[DD-r2SCANH] potassium borohydride in #137: DD-r2SCANH minimum direct gap minus fundamental gap = 0.02 eV
[PBE] KCuPtSe3 in #63: net magnetization = 0.0 μB per atom
[PBEsol] Ti2V3Cu in #166: cell volume per atom = 14 Å³ per atom
[HSE06] S in R-3: calculated band gap = 2.9 eV [measured: S (Fddd): band gap 2.65 eV (direct)]
[r2SCAN] La3NbSb5 in #193: density = 7.35 g/cc, decomposition energy (negative if stable) = 62 meV atom⁻¹, atomisation energy per atom = 4.51 eV/atom, density of states at the Fermi level = 0.42 per eV per atom
[r2SCAN] BiGaTeO6 in #149: E_form = -1.5 eV/atom
[the RPA on formation and cohesion (on PBEsol's orbitals)] D022-TiGa3 (remark: from hcp Ti): RPA formation energy = -0.40 eV/atom
[an optimally tuned hybrid with spin-orbit coupling] vacancy-ordered double perovskite cesium hexabromopalladate(IV): calculated band gap = 2.2 eV [measured: band gap 1.58 eV (single crystal, diffuse reflectance)]
[r2SCAN+rVV10] NiRhAs in #129: net magnetization = 0.0 μB per atom
[G0W0 from HSE06] Mn2TiRuO6 in P1, start: HSE06: HSE06+G0W0 band gap = 1.47 eV, minimum spin-conserving direct band gap (HSE06+G0W0) = 1.60 eV, splitting between majority- and minority-spin conduction band edges in HSE06-based G0W0 = 1.44 eV, VBM spin splitting (G0W0, HSE06 starting point) = 1.01 eV
[r2SCAN] FeCoP in #129: density = 7.20 g/cc, decomposition energy (negative if stable) = 48 meV atom⁻¹, atomisation energy per atom = 4.64 eV/atom, density of states at the Fermi level = 0.37 per eV per atom
[PBE] Ce2PTe in #166: E_form = -1.5 eV/atom